Q: What does DFT-LDA give for purple plague (gold dialuminide) (Fm-3m, No. 225)?
A: The volume is 17.6 Å³/atom.
Measurements on AuAl2 (Fm-3m) find a volume of 18.00 Å³/atom (diffraction).

Q: What does r2SCAN meta-GGA give for CuAlSeS (I2_12_12_1, No. 24)?
A: The volume is 19.9 Å³/atom.

Task: estimate the r2SCAN meta-GGA result for RbTaB6O12 (R-3c).
Answer: volume 11.8 Å³/atom

Task: estimate the r2SCAN+U result for CoF2 (P42/mnm).
Answer: volume 11.7 Å³/atom
In the lab, it shows a volume of 11.69 Å³/atom (diffraction).

Task: estimate the r2SCAN+rVV10 result for mercuric bromoiodide (Cmc2_1, No. 36).
Answer: volume 35.5 Å³/atom

Q: What does GGA-PBEsol give for RbNa2 (Imma, No. 74)?
A: The volume is 52.2 Å³/atom.

Q: What does r2SCAN+rVV10 give for Ba2LaN2Cl (P-3m1, No. 164)?
A: The volume is 23.7 Å³/atom.

Q: What does vdW-DF3-opt2 give for PbBi2CdO6 (R-3, No. 148)?
A: The volume is 15.9 Å³/atom.

Q: What does GGA-PBEsol give for Mg3Hf2Zr (P-3m1, No. 164)?
A: The volume is 22.1 Å³/atom.

Task: estimate the r2SCAN+rVV10 result for Li2BaBi2S2 (R-3m, No. 166).
Answer: volume 28.8 Å³/atom

Q: What does rev-vdW-DF2 give for indium oxide iodide (Pmmn, No. 59)?
A: The volume is 24.5 Å³/atom.

Q: What does r2SCAN+rVV10 give for GaZrS3 (P-3m1, No. 164)?
A: The volume is 22.4 Å³/atom.

Task: estimate the r2SCAN meta-GGA result for ammonium chloride phase III.
Answer: volume 9.4 Å³/atom

Task: estimate the r2SCAN+rVV10 result for BaHg2Bi (Fm-3m, No. 225).
Answer: volume 30.4 Å³/atom

Task: estimate the r2SCAN meta-GGA result for NbBeB (I4_1md, No. 109).
Answer: volume 10.1 Å³/atom

Task: estimate the GGA-PBEsol result for Pd4In3Ga (Im-3m, No. 229).
Answer: volume 16.5 Å³/atom

Q: What does GGA-PBE give for TcBe2 (Fd-3m, No. 227)?
A: The volume is 9.8 Å³/atom.

Q: What does r2SCAN meta-GGA give for TlVO2(TeO3) (Pna2_1, No. 33)?
A: The volume is 15.6 Å³/atom.

Task: estimate the r2SCAN+rVV10 result for lithium hexafluorostannate (P-31m, No. 162).
Answer: volume 10.4 Å³/atom

Q: What does r2SCAN meta-GGA give for SrNb3O6 (P-62m, No. 189)?
A: The volume is 14.1 Å³/atom.

Q: What does r2SCAN+rVV10 give for Na4O(NO2)2 (Fmmm, No. 69)?
A: The volume is 13.5 Å³/atom.

Task: estimate the GGA-PBEsol result for CsAcO2 (R3m, No. 160).
Answer: volume 22.3 Å³/atom

Q: What does r2SCAN meta-GGA give for garnet-type Ca3Zn3Te2O12?
A: The volume is 12.4 Å³/atom.
Experimentally, it has a volume of 12.60 Å³/atom (diffraction).

Task: estimate the r2SCAN+U result for Li3CoF5 (P3, No. 143).
Answer: volume 9.4 Å³/atom

Q: What does r2SCAN meta-GGA give for KMoO2N (Cm, No. 8)?
A: The volume is 14.7 Å³/atom.

Q: What does r2SCAN meta-GGA give for NaAgPdCl6 (P312, No. 149)?
A: The volume is 22.4 Å³/atom.

Q: What does r2SCAN meta-GGA give for Ba3(BO3)(PO4) (P63mc)?
A: The volume is 16.2 Å³/atom.

Task: estimate the r2SCAN meta-GGA result for ScNbB4 (P6/mmm, No. 191).
Answer: volume 9.5 Å³/atom

Task: estimate the r2SCAN meta-GGA result for CuTh2N3 (R-3m).
Answer: volume 17.6 Å³/atom

Q: What does rev-vdW-DF2 give for AsBrCl4 (P-43m, No. 215)?
A: The volume is 34.2 Å³/atom.

Task: estimate the r2SCAN meta-GGA result for GeSiHI (P3m1, No. 156).
Answer: volume 25.2 Å³/atom

Q: What does r2SCAN+rVV10 give for CdZnTe2 (I-42d)?
A: The volume is 31.2 Å³/atom.